Simulation summary

| Formula | Space group | experiment | Functional | Remark | Result |
|---|---|---|---|---|---|
| cubic spinel CdIn2O4 | - | - | HSE06 | - | lattice thermal conductivity along a at 300 K by the Boltzmann equation in HSE06 17.23 W/(m K); lattice thermal conductivity along b at 300 K by the Boltzmann equation in HSE06 17.23 W/(m K); lattice thermal conductivity along c at 300 K by the Boltzmann equation in HSE06 17.23 W/(m K); free path beyond which half of the heat is carried at 300 K by the Boltzmann equation in HSE06 210.5 nm; mean lattice thermal conductivity with one isotope of each element at 300 K by the Boltzmann equation in HSE06 17.35 W/(m K); share of the heat-carrying phonons' scattering that is by four-phonon collisions at 300 K by the Boltzmann equation in HSE06 4.5 % |
| In2 O5 Pb1 | Cmcm, No. 63 | - | HSE06 | - | lattice thermal conductivity along a at 300 K by the Boltzmann equation in HSE06 6.23 W/(m K); lattice thermal conductivity along b at 300 K by the Boltzmann equation in HSE06 4.81 W/(m K); lattice thermal conductivity along c at 300 K by the Boltzmann equation in HSE06 6.42 W/(m K); free path beyond which half of the heat is carried at 300 K by the Boltzmann equation in HSE06 39.9 nm; mean lattice thermal conductivity with one isotope of each element at 300 K by the Boltzmann equation in HSE06 5.83 W/(m K); share of the heat-carrying phonons' scattering that is by four-phonon collisions at 300 K by the Boltzmann equation in HSE06 11.5 % |
| spinel Ni2GeO4 | - | - | HSE06 | without scattering by spins | lattice thermal conductivity along a at 300 K by the Boltzmann equation in HSE06 34.67 W/(m K); lattice thermal conductivity along b at 300 K by the Boltzmann equation in HSE06 34.67 W/(m K); lattice thermal conductivity along c at 300 K by the Boltzmann equation in HSE06 34.67 W/(m K); mean lattice thermal conductivity with one isotope of each element at 300 K by the Boltzmann equation in HSE06 35.74 W/(m K); lattice thermal conductivity in HSE06 at 300 K in the best direction 34.67 W/(m K) |
| F6 Ni1 Ti1 | R-3, No. 148 | - | HSE06 | without scattering by spins | lattice thermal conductivity along a at 300 K by the Boltzmann equation in HSE06 3.13 W/(m K); lattice thermal conductivity along b at 300 K by the Boltzmann equation in HSE06 3.13 W/(m K); lattice thermal conductivity along c at 300 K by the Boltzmann equation in HSE06 3.79 W/(m K); mean lattice thermal conductivity with one isotope of each element at 300 K by the Boltzmann equation in HSE06 3.36 W/(m K); lattice thermal conductivity in its best direction at 300 K by the Boltzmann equation in HSE06 3.79 W/(m K) |
| Ca1 Nb2 O6 | Pbcn, No. 60 | - | HSE06 | - | lattice thermal conductivity along a at 300 K by the Boltzmann equation in HSE06 2.93 W/(m K); lattice thermal conductivity along b at 300 K by the Boltzmann equation in HSE06 2.86 W/(m K); lattice thermal conductivity along c at 300 K by the Boltzmann equation in HSE06 5.58 W/(m K); free path beyond which half of the heat is carried at 300 K by the Boltzmann equation in HSE06 18.3 nm; mean lattice thermal conductivity with one isotope of each element at 300 K by the Boltzmann equation in HSE06 3.82 W/(m K); share of the heat-carrying phonons' scattering that is by four-phonon collisions at 300 K by the Boltzmann equation in HSE06 7.0 % |
| As1 Cd2 P3 Sn2 | C2, No. 5 | - | HSE06 | - | lattice thermal conductivity along a at 300 K by the Boltzmann equation in HSE06 15.04 W/(m K); lattice thermal conductivity along b at 300 K by the Boltzmann equation in HSE06 13.19 W/(m K); lattice thermal conductivity along c at 300 K by the Boltzmann equation in HSE06 14.66 W/(m K); free path beyond which half of the heat is carried at 300 K by the Boltzmann equation in HSE06 401.1 nm; mean lattice thermal conductivity with one isotope of each element at 300 K by the Boltzmann equation in HSE06 14.87 W/(m K); share of the heat-carrying phonons' scattering that is by four-phonon collisions at 300 K by the Boltzmann equation in HSE06 14.3 % |
| Cu2 O4 Y1 | C2/c, No. 15 | - | HSE06 | without scattering by spins | lattice thermal conductivity along a at 300 K by the Boltzmann equation in HSE06 16.95 W/(m K); lattice thermal conductivity along b at 300 K by the Boltzmann equation in HSE06 17.64 W/(m K); lattice thermal conductivity along c at 300 K by the Boltzmann equation in HSE06 17.57 W/(m K); mean lattice thermal conductivity with one isotope of each element at 300 K by the Boltzmann equation in HSE06 16.97 W/(m K); lattice thermal conductivity in its best direction at 300 K by the Boltzmann equation in HSE06 17.72 W/(m K) |
| Li1 O6 Ta1 Te1 | R3, No. 146 | - | HSE06 | - | lattice thermal conductivity along a at 300 K by the Boltzmann equation in HSE06 10.76 W/(m K); lattice thermal conductivity along b at 300 K by the Boltzmann equation in HSE06 10.76 W/(m K); lattice thermal conductivity along c at 300 K by the Boltzmann equation in HSE06 15.16 W/(m K); free path beyond which half of the heat is carried at 300 K by the Boltzmann equation in HSE06 35.9 nm; mean lattice thermal conductivity with one isotope of each element at 300 K by the Boltzmann equation in HSE06 12.29 W/(m K); share of the heat-carrying phonons' scattering that is by four-phonon collisions at 300 K by the Boltzmann equation in HSE06 7.1 % |
| C1 Hf2 N4 | P-3m1, No. 164 | - | HSE06 | - | lattice thermal conductivity along a at 300 K by the Boltzmann equation in HSE06 3.30 W/(m K); lattice thermal conductivity along b at 300 K by the Boltzmann equation in HSE06 3.30 W/(m K); lattice thermal conductivity along c at 300 K by the Boltzmann equation in HSE06 3.31 W/(m K); free path beyond which half of the heat is carried at 300 K by the Boltzmann equation in HSE06 7.5 nm; mean lattice thermal conductivity with one isotope of each element at 300 K by the Boltzmann equation in HSE06 3.31 W/(m K); share of the heat-carrying phonons' scattering that is by four-phonon collisions at 300 K by the Boltzmann equation in HSE06 23.9 % |
| Be2 Mg1 Se3 | Cc, No. 9 | - | HSE06 | - | lattice thermal conductivity along a at 300 K by the Boltzmann equation in HSE06 20.34 W/(m K); lattice thermal conductivity along b at 300 K by the Boltzmann equation in HSE06 19.40 W/(m K); lattice thermal conductivity along c at 300 K by the Boltzmann equation in HSE06 19.44 W/(m K); free path beyond which half of the heat is carried at 300 K by the Boltzmann equation in HSE06 163.1 nm; mean lattice thermal conductivity with one isotope of each element at 300 K by the Boltzmann equation in HSE06 21.90 W/(m K); share of the heat-carrying phonons' scattering that is by four-phonon collisions at 300 K by the Boltzmann equation in HSE06 6.6 % |
| Ca5 O6 V1 | C2/m, No. 12 | - | HSE06 | without scattering by spins | lattice thermal conductivity along a at 300 K by the Boltzmann equation in HSE06 16.25 W/(m K); lattice thermal conductivity along b at 300 K by the Boltzmann equation in HSE06 15.53 W/(m K); lattice thermal conductivity along c at 300 K by the Boltzmann equation in HSE06 16.72 W/(m K); mean lattice thermal conductivity with one isotope of each element at 300 K by the Boltzmann equation in HSE06 16.11 W/(m K); lattice thermal conductivity in its best direction at 300 K by the Boltzmann equation in HSE06 17.31 W/(m K) |
| Ca4 N4 Ti1 | P-1, No. 2 | - | HSE06 | - | lattice thermal conductivity along a at 300 K by the Boltzmann equation in HSE06 4.95 W/(m K); lattice thermal conductivity along b at 300 K by the Boltzmann equation in HSE06 4.49 W/(m K); lattice thermal conductivity along c at 300 K by the Boltzmann equation in HSE06 4.31 W/(m K); free path beyond which half of the heat is carried at 300 K by the Boltzmann equation in HSE06 23.4 nm; mean lattice thermal conductivity with one isotope of each element at 300 K by the Boltzmann equation in HSE06 4.71 W/(m K); share of the heat-carrying phonons' scattering that is by four-phonon collisions at 300 K by the Boltzmann equation in HSE06 8.0 % |
| YZnAsO | P4/nmm | - | HSE06 | - | lattice thermal conductivity along a at 300 K by the Boltzmann equation in HSE06 6.55 W/(m K); lattice thermal conductivity along b at 300 K by the Boltzmann equation in HSE06 6.55 W/(m K); lattice thermal conductivity along c at 300 K by the Boltzmann equation in HSE06 2.90 W/(m K); free path beyond which half of the heat is carried at 300 K by the Boltzmann equation in HSE06 16.2 nm; mean lattice thermal conductivity with one isotope of each element at 300 K by the Boltzmann equation in HSE06 5.36 W/(m K); share of the heat-carrying phonons' scattering that is by four-phonon collisions at 300 K by the Boltzmann equation in HSE06 7.9 % |
| LiSi2N3 | Cmc21 | - | HSE06 | - | lattice thermal conductivity along a at 300 K by the Boltzmann equation in HSE06 50.15 W/(m K); lattice thermal conductivity along b at 300 K by the Boltzmann equation in HSE06 68.90 W/(m K); lattice thermal conductivity along c at 300 K by the Boltzmann equation in HSE06 65.84 W/(m K); free path beyond which half of the heat is carried at 300 K by the Boltzmann equation in HSE06 134.5 nm; mean lattice thermal conductivity with one isotope of each element at 300 K by the Boltzmann equation in HSE06 64.71 W/(m K); share of the heat-carrying phonons' scattering that is by four-phonon collisions at 300 K by the Boltzmann equation in HSE06 6.7 % |
| Ba1 O12 Sr3 Ti4 | I4mm, No. 107 | - | HSE06 | - | lattice thermal conductivity along a at 300 K by the Boltzmann equation in HSE06 4.68 W/(m K); lattice thermal conductivity along b at 300 K by the Boltzmann equation in HSE06 4.68 W/(m K); lattice thermal conductivity along c at 300 K by the Boltzmann equation in HSE06 2.94 W/(m K); free path beyond which half of the heat is carried at 300 K by the Boltzmann equation in HSE06 1.9 nm; mean lattice thermal conductivity with one isotope of each element at 300 K by the Boltzmann equation in HSE06 4.11 W/(m K); share of the heat-carrying phonons' scattering that is by four-phonon collisions at 300 K by the Boltzmann equation in HSE06 19.7 % |
| Ca3SbN | Pm-3m | - | HSE06 | - | lattice thermal conductivity along a at 300 K by the Boltzmann equation in HSE06 6.85 W/(m K); lattice thermal conductivity along b at 300 K by the Boltzmann equation in HSE06 6.85 W/(m K); lattice thermal conductivity along c at 300 K by the Boltzmann equation in HSE06 6.85 W/(m K); free path beyond which half of the heat is carried at 300 K by the Boltzmann equation in HSE06 13.5 nm; mean lattice thermal conductivity with one isotope of each element at 300 K by the Boltzmann equation in HSE06 6.96 W/(m K); share of the heat-carrying phonons' scattering that is by four-phonon collisions at 300 K by the Boltzmann equation in HSE06 11.9 % |
| Mo1 N3 Y1 | C2/c, No. 15 | - | HSE06 | - | lattice thermal conductivity along a at 300 K by the Boltzmann equation in HSE06 6.32 W/(m K); lattice thermal conductivity along b at 300 K by the Boltzmann equation in HSE06 5.11 W/(m K); lattice thermal conductivity along c at 300 K by the Boltzmann equation in HSE06 9.61 W/(m K); free path beyond which half of the heat is carried at 300 K by the Boltzmann equation in HSE06 37.0 nm; mean lattice thermal conductivity with one isotope of each element at 300 K by the Boltzmann equation in HSE06 7.09 W/(m K); share of the heat-carrying phonons' scattering that is by four-phonon collisions at 300 K by the Boltzmann equation in HSE06 3.9 % |
| As1 Cd2 P3 Si2 | C2, No. 5 | - | HSE06 | - | lattice thermal conductivity along a at 300 K by the Boltzmann equation in HSE06 10.58 W/(m K); lattice thermal conductivity along b at 300 K by the Boltzmann equation in HSE06 10.69 W/(m K); lattice thermal conductivity along c at 300 K by the Boltzmann equation in HSE06 11.24 W/(m K); free path beyond which half of the heat is carried at 300 K by the Boltzmann equation in HSE06 385.2 nm; mean lattice thermal conductivity with one isotope of each element at 300 K by the Boltzmann equation in HSE06 10.97 W/(m K); share of the heat-carrying phonons' scattering that is by four-phonon collisions at 300 K by the Boltzmann equation in HSE06 9.0 % |
| pyrochlore La2Hf2O7 | - | - | HSE06 | - | lattice thermal conductivity along a at 300 K by the Boltzmann equation in HSE06 2.43 W/(m K); lattice thermal conductivity along b at 300 K by the Boltzmann equation in HSE06 2.43 W/(m K); lattice thermal conductivity along c at 300 K by the Boltzmann equation in HSE06 2.43 W/(m K); free path beyond which half of the heat is carried at 300 K by the Boltzmann equation in HSE06 27.5 nm; mean lattice thermal conductivity with one isotope of each element at 300 K by the Boltzmann equation in HSE06 2.43 W/(m K); share of the heat-carrying phonons' scattering that is by four-phonon collisions at 300 K by the Boltzmann equation in HSE06 14.2 % |
| Li2MnV(PO4)2F2 | P-1 | - | HSE06 | without scattering by spins | lattice thermal conductivity along a at 300 K by the Boltzmann equation in HSE06 2.29 W/(m K); lattice thermal conductivity along b at 300 K by the Boltzmann equation in HSE06 3.49 W/(m K); lattice thermal conductivity along c at 300 K by the Boltzmann equation in HSE06 2.69 W/(m K); mean lattice thermal conductivity with one isotope of each element at 300 K by the Boltzmann equation in HSE06 2.65 W/(m K); lattice thermal conductivity in its best direction at 300 K by the Boltzmann equation in HSE06 3.57 W/(m K) |
| As4 Si3 | P-43m, No. 215 | - | HSE06 | - | lattice thermal conductivity along a at 300 K by the Boltzmann equation in HSE06 19.18 W/(m K); lattice thermal conductivity along b at 300 K by the Boltzmann equation in HSE06 19.18 W/(m K); lattice thermal conductivity along c at 300 K by the Boltzmann equation in HSE06 19.18 W/(m K); free path beyond which half of the heat is carried at 300 K by the Boltzmann equation in HSE06 85.4 nm; mean lattice thermal conductivity with one isotope of each element at 300 K by the Boltzmann equation in HSE06 19.46 W/(m K); share of the heat-carrying phonons' scattering that is by four-phonon collisions at 300 K by the Boltzmann equation in HSE06 5.0 % |
| ZnGaPS | R3m | - | HSE06 | - | lattice thermal conductivity along a at 300 K by the Boltzmann equation in HSE06 30.46 W/(m K); lattice thermal conductivity along b at 300 K by the Boltzmann equation in HSE06 30.46 W/(m K); lattice thermal conductivity along c at 300 K by the Boltzmann equation in HSE06 33.54 W/(m K); free path beyond which half of the heat is carried at 300 K by the Boltzmann equation in HSE06 426.1 nm; mean lattice thermal conductivity with one isotope of each element at 300 K by the Boltzmann equation in HSE06 32.87 W/(m K); share of the heat-carrying phonons' scattering that is by four-phonon collisions at 300 K by the Boltzmann equation in HSE06 10.0 % |
| CuZn2AlSe4 | I-42m | - | HSE06 | - | lattice thermal conductivity along a at 300 K by the Boltzmann equation in HSE06 7.47 W/(m K); lattice thermal conductivity along b at 300 K by the Boltzmann equation in HSE06 7.47 W/(m K); lattice thermal conductivity along c at 300 K by the Boltzmann equation in HSE06 8.13 W/(m K); free path beyond which half of the heat is carried at 300 K by the Boltzmann equation in HSE06 140.5 nm; mean lattice thermal conductivity with one isotope of each element at 300 K by the Boltzmann equation in HSE06 7.81 W/(m K); share of the heat-carrying phonons' scattering that is by four-phonon collisions at 300 K by the Boltzmann equation in HSE06 14.1 % |
| inverse spinel NiFe2O4 | Imma | NiFe2O4 (Fd-3m): thermal conductivity 12.3 W/(m K) (polycrystal, 93.3% dense, 300 K, laser flash diffusivity); NiFe2O4 (inverse spinel, Fd-3m): thermal conductivity 3.8 W/(m K) (298 K, approximate value) | HSE06 | without scattering by spins | lattice thermal conductivity along a at 300 K by the Boltzmann equation in HSE06 28.32 W/(m K); lattice thermal conductivity along b at 300 K by the Boltzmann equation in HSE06 27.64 W/(m K); lattice thermal conductivity along c at 300 K by the Boltzmann equation in HSE06 26.58 W/(m K); mean lattice thermal conductivity with one isotope of each element at 300 K by the Boltzmann equation in HSE06 27.75 W/(m K); lattice thermal conductivity in its best direction at 300 K by the Boltzmann equation in HSE06 28.32 W/(m K) |